First-principles data

Compound; Symmetry; System; Functional; Remark; Result; experimental value
HfTi3Si4; Pmmm; +4.5% biaxial strain in the (010) plane; PBE; -; "energy relative to the unstrained cell 27.49 meV/atom; mean in-plane stress, positive in tension 5.108 GPa"; -
Si; Ia-3, No. 206; -; GFN1-xTB (tight binding); -; "transverse speed of sound in a polycrystal 4.397 km/s; elastic Debye temperature 533.5 K"; "Debye temperature = 517 K (polycrystal, calorimetric, low-temperature heat capacity); Si (Fd-3m): transverse speed of sound = 5.34 km/s"
Hf2LaNaO6; Pmm2, No. 25; -; HSE06@PBE; -; calculated band gap 5.58 eV; -
AlIn3P2As2; Cm, No. 8; -; PBEsol; -; electron effective mass 0.05 m_e; -
Cu2Ni3Co2; Cm, No. 8; +0.8% strain applied along the [001] axis; EAM (force field); -; "energy relative to the unstrained cell 0.303 meV/atom; uniaxial stress, positive in tension 1.057 GPa"; -
Bi2Te2S; R-3m, No. 166; -; PBEsol+D3(BJ); -; volume 28.8 Å³/atom; volume = 32.29 Å³/atom (diffraction)
RuNb; Cmmm, No. 65; -; PBEsol; -; volume 15.5 Å³/atom; RuNb (P4/mmm): volume = 15.21 Å³/atom (diffraction)
MoW3Se8; Imm2, No. 44; biaxial ε∥ = -2%, (010) plane; PBE+D3(BJ); -; "energy relative to the unstrained cell 12.11 meV/atom; mean in-plane stress, positive in tension -4.971 GPa"; -
ZrCaO2Se; P4/mmm, No. 123; -; SCAN; -; formation energy -2.79 eV/atom; -
GaLuO3; P6_3/mmc, No. 194; shear strain of +0.75% between the [0001] and [11-20] directions; PBE; -; electron effective mass 0.31 m_e; -
MnRbCsO2; P2_12_12_1, No. 19; -; r2SCAN; -; largest spin moment on one atom 4.250 μB; -
Mg2GeO4; P-3m1, No. 164; -; MACE-MPA-0 (machine-learned potential); -; formation energy -2.43 eV/atom; -
YTaO4; I41md; -; r2SCAN; -; electron effective mass 1.07 m_e; -
RuVO3; R3c, No. 161; -; WC; doubtful: it includes the strain energy of another functional's geometry; formation energy -1.77 eV/atom; -
Co3Pt3Fe2; P4mm, No. 99; -; PBEsol; -; "density 14.48 g/cm³; mean distance to the nearest neighbour 2.513 Å; lattice constant a 3.734 Å; lattice constant c 7.188 Å; mean distance from the Co site to its 12 nearest neighbours 2.552 Å"; -
antifluorite Rb2Te; -; -; CHGNet 0.3.0 (machine-learned potential); -; bulk modulus 9 GPa; -
TiCrC2; R-3m; -; r2SCAN; doubtful: it includes the strain energy of another functional's geometry; formation energy -0.41 eV/atom; -
G-phase Al16Co7Zr6; -; -1% strain applied along the [001] axis; PET-MAD-S 1.6 (machine-learned potential); -; volume 14.8 Å³/atom; -
Hg8STe7; Pmmm; -; PBEsol; -; density of states within about 0.4 eV of the Fermi level 0.476 states/eV per atom; -
Hf2SrBaO6; P4/mmm, No. 123; biaxial ε∥ = -3%, (001) plane; r2SCAN; -; volume 13.5 Å³/atom; -
GaBNP; P3m1, No. 156; -; PBE+D3(BJ); -; "lattice constant a 3.081 Å; lattice constant c 13.53 Å; density 3.750 g/cm³; mean distance to the nearest neighbour 1.909 Å"; -
Sn2GeSi; P3m1, No. 156; -; GFN1-xTB (tight binding); -; "elastic constant C44 17.54 GPa; Poisson's ratio (Hill average) 0.353; Vickers hardness (empirical estimate) 3.216 GPa; longitudinal speed of sound in a polycrystal 4.319 km/s; transverse speed of sound in a polycrystal 2.060 km/s; elastic Debye temperature 227.3 K"; -
ZnO; F-43m, No. 216; -1.5% strain applied along the [111] axis; PBEsol; -; volume 11.8 Å³/atom; unstrained ZnO (P63mc): volume = 11.80 Å³/atom (diffraction)
GaIn2ScO6; R3, No. 146; -1% strain applied along the [1-100] axis; PBE; doubtful; hole mass (harmonic mean over directions) 1.927 m_e; -
Ti2CoCu; P4/mmm; -; PBEsol; -; "density of states within about 0.2 eV of the Fermi level 1.266 states/eV per atom; spin polarisation near the Fermi level 0.56 %"; -
Ti5C2N3; R-3m, No. 166; under biaxial strain of -3% in the (0001) plane, other dimensions fixed; PBEsol; -; "density of states within about 0.2 eV of the Fermi level 0.302 states/eV per atom; energy relative to the unstrained cell 40.62 meV/atom; mean in-plane stress, positive in tension -24.06 GPa"; -
TaSiGe2; P3m1, No. 156; -; PET-OMAD-S (machine-learned potential); -; formation energy 0.58 eV/atom; -
GeSb2Se4; -; isolated sheet, biaxially strained in plane by -2%; LDA; doubtful; ionization potential 5.70 eV; -
AlGaAsSb; P3m1, No. 156; -; AM05; -; bulk modulus 60 GPa; -
InTaN2F2; P-4m2; -; rev-vdW-DF2; doubtful: it includes the strain energy of another functional's geometry; formation energy -1.45 eV/atom; -
CsB2C6; Amm2; -; PBE; -; longest distance from C to its first shell of neighbours 1.538 Å; -
Fe2Co2Ni; R3m; -1.5% biaxial strain in the (0001) plane; MEAM (force field); -; "energy relative to the unstrained cell 5.885 meV/atom; mean in-plane stress, positive in tension -5.724 GPa"; -